## InBN2 (R3m)
optB88-vdW results
theoretical band gap: 0.82 eV

## GaScN$_2$ (C2/m), biaxially strained by +3% in the (001) plane
PET-MAD-S 1.6 (machine-learned potential) results
volume: 10.8 Å³ per atom

## SnSi$_6$C$_7$ (R3m), 2 GPa
GFN1-xTB (tight binding) results
m$_e$*: 0.76 m₀

## NaCl-type strontium monotelluride, (111) biaxial strain, ε$_∥$ = -3.6%, ε$_⊥$ = 0
r2SCAN results
⟨ε$_∞$⟩: 5.728
directionally averaged long-wavelength refractive index: 2.393
Δn (n$_e$ − n$_o$): 0.009
measured: unstrained SrTe (Fm-3m): refractive index 2.408 (at 589 nm)

## Ruddlesden-Popper Sr2ZrO4 (I4/mmm)
PBE results
volume: 15.9 Å³ per atom

## MoWS$_2$Se$_2$ (P3m1)
HSE06 results
theoretical E$_g$^dir: 1.839 eV
measured: MoWS2Se2 (alloy, P63/mmc): optical gap 1.74 eV (nanostructure, UV-Vis absorbance)

## hexagonal tripotassium antimonide, 1.5 GPa
PET-OMAD-S (machine-learned potential) results
lowest zone-center optical phonon frequency (negative if imaginary): 37.95 cm⁻¹

## orthorhombic AgCuAs₂S₂ (No. 31), uniaxial strain ∥ [100]: -1.5%
PET-OMAD-S (machine-learned potential) results
E$_{strain}$: 0.744 meV/atom
uniaxial stress (tension positive): -0.762 GPa

## hexagonal close-packed aluminium
EAM (force field) results
c$_{44}$: 13.43 GPa
Poisson's ratio (Hill): 0.359
isotropic aggregate V$_P$: 6.233 km s⁻¹
isotropic aggregate V$_S$: 2.922 km s⁻¹
θ$_D$^el: 380.4 K
measured: Al (Fm-3m): transverse speed of sound 3.08 km/s (polycrystal, 293 K); Al (fcc, Fm-3m): Poisson's ratio 0.345; Al (phase not stated): longitudinal speed of sound 6.42 km/s (rolled, isotropic), Debye temperature 390 K (100 to 300 K, calorimetric, chosen to fit specific heat at 100-300 K)

## Ga2B2AsPSb2 (Pm)
PBE results
avg. NN distance at the B site (4 neighbors): 2.251 Å

## SnHfO$_4$ (P$\bar{4}$m2), keeping the HfTiO$_4$ lattice
CHGNet 0.3.0 (machine-learned potential) results
lowest zone-center optical phonon frequency (negative if imaginary): -112.5 cm⁻¹

## Ga$_4$In$_4$Se$_6$TeS (Amm2), +1% [010] uniaxial strain
PET-OMAD-S (machine-learned potential) results
volume: 25.0 Å³ per atom

## NbTa$_3$O$_{10}$ (Amm2)
PBEsol results
m$_e$*: 0.86 m₀

## CoNi5O6 (P-3m1), +1.2% biaxial strain in the (0001) plane
PBEsol results
net spin moment: 0.08 μB per atom

## MoWTe$_4$ (P$\bar{6}$m2)
rev-vdW-DF2 results
unit-cell edge length a: 3.549 Å
unit-cell parameter c: 14.11 Å
theoretical density: 8.524 g/cc
mean NN distance: 2.741 Å
min. W–1NN distance: 2.744 Å
longest W–X distance (X = first-shell neighbor): 2.744 Å

## NiAs-type chromium monoselenide, shear strain of +5.4% between the [1$\bar{1}$00] and [0001] directions
WC results
remark: not the ground state
near-Fermi-level density of states (DOS, window half-width ≈ 0.2 eV): 0.612 states/eV per atom
spin polarization near the Fermi level: 38.33 %
highest spin moment of any atom: 3.456 μB
measured: unstrained CrSe (P63/mmc): ordered moment 2.9 μB (powder, for Cr, in the basal plane, neutron diffraction)